When BiSbSe₃ (space group Cc, #9) is calculated with PET-OMat-S+D3(BJ) (machine-learned potential), the atomic volume is 27 Å³ per atom.
When GaO₈P₂Sc (space group P4̄, #81) is calculated with DFT (PBEsol), the atomic volume is 17 Å³ per atom.
We ran PET-MAD-S 1.6 (machine-learned potential) on alpha-KHF2 (space group I4/mcm) and found that its atomic volume is 13 Å³ per atom. Experiment gives it a volume of 13.68 Å³/atom (diffraction).
We ran AM05 on ordered Sn₀.₅Ge₀.₅ (space group Pmma, #51) and found that its atomic volume is 29 Å³ per atom.
When AgAsBiI (space group R3m, #160) is calculated with r2SCAN meta-GGA, the atomic volume is 29 Å³ per atom.
We ran PET-OMAD-S (machine-learned potential) on C₅NbTa₂W₃ (space group P1, #1) and found that its atomic volume is 11 Å³ per atom.
We ran DFT (PBEsol) on PdNi4 (space group C2/m) and found that its atomic volume is 11 Å³ per atom.
When Sn2Ge4Se3Te3 (space group Cm) is calculated with SevenNet-l3i5 (machine-learned potential), the atomic volume is 28 Å³ per atom.